DFT results

Formula	Space group	Case	Theory	Remark	Result	lab value
Sr₄As	No. 221	-	PBEsol	-	(ρλ)_avg over directions 27.43 10⁻¹⁶ Ω m²; νH 0.267; speed of sound (longitudinal, polycrystalline) 3.482 km s⁻¹; polycrystalline shear wave velocity 1.962 km s⁻¹; Debye temperature ΘD from the average sound velocity 182.2 K	-
Nb	-	-0.75% uniaxial strain parallel to [001]	r2SCAN	-	density of states within about 0.2 eV of the Fermi energy 1.468 states/eV per atom; mean Fermi velocity ⟨vF⟩ 5.781 10⁵ m/s; direction-averaged Drude plasma frequency 9.286 eV; basal-plane Drude plasma energy ħω_p 9.260 eV; intraband plasma frequency ωp (E ∥ c) 9.338 eV; (ρλ)_avg over directions 3.961 10⁻¹⁶ Ω m²	unstrained Nb (Im-3m): plasma energy = 7.91 eV (from infrared Drude fit, optical), plasma energy = 7.21 eV (from infrared Drude fit, optical), product of resistivity and mean free path = 3.72 10⁻¹⁶ Ω m² (the material constant of Mayadas et al.)
Sr₂Mn₂OTe₂F₂	No. 139	-1% uniaxial strain parallel to [110]	PBEsol	without LO-TO splitting	highest optical phonon frequency at Γ 351 1/cm	-
CoTlSi	No. 11	-	mBEEF	-	computed band gap 0.00 eV	-